Computed values

trigonal Ga4TeSe2S [P3m1], Ge dopant on a Ga site (Ge(Ga)) (site 2 of 4), 1/16 substitution by r²SCAN+D3(BJ) -> substitutional energy 1.84 eV
pyrite-type platinum diphosphide by SCAN (remark: doubtful: it includes the strain energy of another functional's geometry) -> E_form -0.91 eV atom⁻¹
rhombohedral Ga2TeSe [R3m], ultrathin sheet, 2 layers thick by PBE+D3(BJ) -> calculated direct band gap 0.979 eV [expt.: GaTe0.5Se0.5 (alloy, monoclinic, C2/m): band gap = 1.8 eV (nanostructure, photoluminescence)]
WGeSi [I4mm] by PBEsol -> unit-cell parameter a 3.255 Å, lattice constant c 8.009 Å
TaW [Cmmm], (010) surface, 6.9 Å film by WC -> DOS within ~0.2 eV of EF 0.935 states/eV per atom
NiPt, film, in (110) orientation,, parent-cubic {100} orientation, with a thickness of about 8 Å by PBE -> E_vac − EF 5.26 eV
BiSbSe3 [R3m], sheet, 3 layers by HSE06 -> calculated band gap Eg 0.54 eV
γ-indium monoselenide, ultrathin sheet, 2 layers thick by PET-MAD-S 1.6+D3(BJ) (machine-learned potential) -> cleavage energy Ecl 0.30 J m⁻²